First-principles data

Compound & Symmetry & Case & expt. & Theory & Result \\
\hline
chalcopyrite CuInS2 & I-42d, #122 & - & a = 5.52 Å (chalcopyrite, 300 K), density = 4.74 g/cm³ (chalcopyrite, 298 K) & PBE & lattice parameter a 5.578 Å; c 11.24 Å; density ρ 4.606 g/cm³; mean distance to the closest neighbouring atom 2.378 Å; shortest interatomic contact 2.331 Å \\
HfSiO4 & I41/amd, #141 & - & a = 6.569, c = 5.967 Å (zircon), density = 7 g/cm³ (hafnon, zircon type) & PBE & lattice parameter a 6.646 Å; c 6.014 Å; density ρ 6.766 g/cm³; mean distance to the closest neighbouring atom 1.722 Å; mean Hf–neighbor distance (8 nearest neighbors) 2.207 Å \\
HfSnS4 & P-3m1, #164 & Al on the Hf site (Al_Hf), with 25% aluminum & - & PBE+D3(BJ) & lattice parameter a 3.625 Å; c 11.33 Å; average nearest-neighbor distance at the 6-coordinate dopant site 2.453 Å; relative change in volume per atom -2.877 % \\
InGaAlP3 & P3m1, #156 & Cd on the In site (Cd_In), substituted fraction x = 1/4 & - & PBE & lattice parameter a 3.970 Å; c 9.907 Å; average nearest-neighbor distance at the 4-coordinate dopant site 2.531 Å; relative change in volume per atom -0.445 % \\
Sn3Ge3N8 & P-6, #174 & Bi on the Sn site (Bi_Sn), substituted fraction x = 1/6 & - & PBEsol & lattice parameter a 8.425 Å; c 3.258 Å; average nearest-neighbor distance at the 4-coordinate dopant site 2.177 Å; relative change in volume per atom 1.178 % \\
Cr2O3 & R-3c & - & a = 4.93, c = 13.51 Å & r²SCAN & lattice parameter a 4.955 Å; c 13.66 Å \\
NbOCl3 & P-421m & - & a = 10.896, c = 3.948 Å (X-ray diffraction) & r²SCAN+D3(BJ) & lattice parameter a 10.86 Å; c 3.880 Å \\
β-Pt2Si & - & - & a = 6.436, c = 3.569 Å (β, Fe2P type), density = 16.271 g/cm³ (β, Fe2P type, X-ray density) & r²SCAN & lattice parameter a 6.479 Å; c 3.615 Å; density ρ 15.86 g/cm³; mean distance to the closest neighbouring atom 2.412 Å; shortest interatomic contact 2.366 Å \\